Crystal  Space group  System  Functional  Remark  Result  lab value
Sc₆ZnGeN₈  P4̄2m  -  PBEsol  -  K_0 149 GPa  -
Ti₂ZnAl₃  Cmmm  -  TPSS  doubtful: it includes the strain energy of another functional's geometry  E_f -0.41 eV per atom  -
Ag₂CdTiS₂Te₂  Fmm2  -  PBEsol+DMFT  -  computed bandgap 0.00 eV  -
Ba₂InO₃F  P4/nmm  -1% (001) biaxial strain  WC  -  cell volume per atom 17.0 Å^3/atom  -
La₂Ir₂Ag  Immm  at the lattice parameters of La₂Ir₂Cu  vdW-DF-cx  -  density of states within about 0.2 eV of the Fermi energy 0.665 states/eV per atom  -
L12 TaCo₃  -  +2.4% (111) biaxial strain  HISS+SOC  -  cell volume per atom 11.8 Å^3/atom  unstrained TaCo3 (Pm-3m): volume = 12.36 Å³/atom (diffraction)
Na3HF2  Immm  -  N12-SX  -  computed bandgap 6.00 eV  -
Ru₂PdSi₂  P4/mbm  -  LDA  -  density of states within about 0.2 eV of the Fermi energy 0.573 states/eV per atom  -
RbLiMgS₂  I4̄m2  -  PBEsol  -  orientationally averaged effective hole mass (harmonic average) 1.268 mₑ; polycrystalline shear modulus in the Voigt-Reuss-Hill approximation 15.57 GPa; polycrystalline Young's modulus (Hill) 39.26 GPa; elastic stiffness c11 68.06 GPa; elastic stiffness c12 9.38 GPa  -
TiCdGa₂  P4/mmm  -  HSE06  -  elastic stiffness c13 61.47 GPa; elastic stiffness c33 190.1 GPa; elastic stiffness c44 41.17 GPa; ν_H 0.278; longitudinal sound speed in the polycrystalline material 4.821 km/s; speed of sound (shear waves, polycrystal) 2.675 km/s  -
VZr2Se6  P-31m  -  HSE06+D3(BJ)  doubtful: the run may have ended in a false, metastable or unconverged electronic or spin state  computed bandgap 0.00 eV  -
Y₃ZnAl₂  P4/mmm  -  HSE06  -  cell volume per atom 23.2 Å^3/atom  -
SrAg₅Cd  I4̄m2  -  PBEsol  -  elastic stiffness c33 140.7 GPa; elastic stiffness c44 18.87 GPa; ν_H 0.362; longitudinal sound speed in the polycrystalline material 3.546 km/s; speed of sound (shear waves, polycrystal) 1.649 km/s; Debye temperature from elastic constants 203.3 K  -
CdGa₄As₄S  R3m  -  SCAN0  -  computed bandgap 2.04 eV  -
Ba₃Ca₂Bi₂O₂  P4̄m2  at the lattice parameters of Sr₃Ca₂Bi₂O₂  r2SCAN  -  lowest ω_opt(Γ) (< 0 if imaginary) -143.2 cm-1  -
CdCuZn₂  P4/mmm  -  HSE03  -  density of states within about 0.2 eV of the Fermi energy 0.164 states/eV per atom  -